Calculated properties

Compound, Space group, System, observed, Method, Remark, Result
HfO4V, "P2_1/c, monoclinic", -, -, CHGNet 0.3.0 (machine-learned potential), -, volume 10.9 Å³ per atom
Pt4Rh (10-11), "R-3m, rhombohedral", 9.5 Å thick film, -, r2SCAN+rVV10+SOC, -, work function 5.56 eV
MgBe2Zn2S5, R3m, "Al substituting for Zn (site 2 of 2), 1 in 6", -, HSE06 hybrid DFT, doubtful: it includes the strain energy of another functional's geometry, substitution energy 1.52 eV
B6Ba, "Pm-3m, cubic", "Cl at the B position, x_Cl = 2.08%", -, r2SCAN meta-GGA, -, theoretical gap between filled and empty levels 0.000 eV
Al4CuMo, "P4/mmm, tetragonal", -, -, PET-OMAD-S (machine-learned potential), -, energy of formation 0.10 eV per atom
Cl3InK, "R-3, rhombohedral", "Pb at the In position (site 2 of 2), x_Pb = 25%", -, r2SCAN+SOC, -, "net spin moment of the cell 0.972 μB; largest spin moment on one atom 0.366 μB; largest orbital moment on one atom, in size 0.006 μB"
Sc2MgS4, Fd-3m, -, a = 10.63 Å (spinel), DFT (PBEsol), -, density 2.723 g/cm³; mean distance to the nearest neighbour 2.473 Å; lattice constant a 10.57 Å; mean distance from Mg to its 4 nearest neighbours 2.437 Å
powellite (CaMoO4), -, "Lu at the Ca position, x_Lu = 25%", "undoped CaMoO4 (tetragonal scheelite, I41/a): band gap 4.5 eV (single crystal, optical absorption)", HSE06 hybrid DFT, doubtful: the cell isn't fully relaxed, theoretical widest gap near the Fermi level 3.215 eV; theoretical gap between filled and empty levels 1.078 eV; net spin moment of the cell 1 μB; largest spin moment on one atom 0.516 μB
AsSe5Y6, "C2/m, monoclinic", "neutral interstitial O atom, 36-site supercell", -, r2SCAN meta-GGA, -, density of states within about 0.4 eV of the Fermi level 0.383 states/eV per atom
VCr4Ir5, P4/mmm, "Co substituting for Ir (site 3 of 3), 20% Co", -, r2SCAN meta-GGA, -, lattice constant a 2.644 Å; lattice constant c 18.08 Å; mean distance from the doped site to its 12 nearest neighbours 2.544 Å; change in volume per atom -3.141 %
Ba2O4Sc (001), "I4/mmm, tetragonal", 6.6 Å thick film, -, DFT (PBEsol), -, work function 4.18 eV
B1 GaN, -, "Sb at the Ga position, substituted fraction x = 1/27", "undoped GaN (wurtzite, P63mc): band gap 3.4 eV (optical)", MS0, -, theoretical widest gap near the Fermi level 0.476 eV; theoretical gap between filled and empty levels 0.237 eV